DFT-PBEsol run on ordered Cd0.6Zn0.4S (Cm), (010)-oriented surface, 4.0 Å slab finished: electron affinity = 3.7 eV
DFT-PBEsol run on ordered Zn0.5Cd0.5Rh2O4 (F-43m) (remark: doubtful) finished: hole mass (harmonic mean over directions) = 2.106 m_e
DFT-PBE run on ilmenite nickel titanium oxide, substitutional Ga on the Ni site (Ga_Ni), 1/8 substitution finished: substitution energy = -1.8 eV
HSE06@PBE run on ordered Mg0.25Zn0.75S (P3m1), (11-20)-oriented surface, 3.8 Å slab finished: theoretical band gap = 4.4 eV; vs experiment: Mg0.25Zn0.75S (alloy, P63mc): band gap 3.95 eV (film, 300 K, optical transmission)
DFT-PBEsol run on PbSb2O6-type SrSb2O6 (P-31m) finished: lattice constant a = 5.300 Å, lattice constant c = 5.370 Å, density = 5.429 g/cm³, mean distance to the nearest neighbour = 2.064 Å, mean distance from Sb to its 6 nearest neighbours = 2.005 Å; vs experiment: a = 5.272, c = 5.366 Å
DFT-PBEsol run on ZrTi2N3 (P-3m1), substitutional Ta on the Zr site (Ta_Zr), 1/4 substitution (remark: doubtful: it includes the strain energy of another functional's geometry) finished: substitution energy = 1.4 eV
PBE+D3(BJ) run on MoReS4 (Pmma) finished: volume = 17 Å³ per atom
MACE-MPA-0 (machine-learned potential) run on Mn3Sn (P63/mmc), (0001)-oriented surface, 6.4 Å slab finished: surface energy = 1.2 J/m²
MACE-MPA-0 (machine-learned potential) run on HgBa2Ca2Cu3O8 (P4/mmm), neutral Cu vacancy (site 2 of 2), 32-atom cell, from the pure elements finished: formation energy = 1.2 eV
DFT-PBEsol run on ordered NbAs0.5P0.5 (Imm2), (010)-oriented surface, 3.4 Å slab finished: ionization energy = 4.9 eV
DFT-r2SCAN run on Mo5As4 (I4/m), (110)-oriented surface, 20.3 Å slab finished: work function = 4.2 eV
PBE+D3(BJ) run on AgGaOS (Pmm2), substitutional Cl on the S site (Cl_S), Cl doping level: 25% finished: density of states within about 0.4 eV of the Fermi level = 0.129 states/eV per atom